First-principles data

| Compound | Space group | Functional | Calculated bandgap energy [eV] | observed |
|---|---|---|---|---|
| Cs2CdCrBr6 | I4/mmm, no. 139 | HSE06 | 1.79 | - |
| PdTeS | C2/m | HSE06 | 0.00 | - |
| Sc5Co4Ag | P4/mmm, no. 123 | r2SCAN | 0.00 | - |
| lead selenate (PbSeO4) | P21/c, no. 14 | HSE06 | 5.01 | band gap 4.3 eV (powder, diffuse reflectance) |
| LaHTe | P-6m2, no. 187 | HSE06 | 2.46 | - |
| CrPdAs | Pnma, no. 62 | HSE06 | 0.00 | - |
| CeAlGeO | P4/nmm | HSE06 | 0.00 | - |
| SrRhO3 | I4/mcm | r2SCAN | 0.00 | - |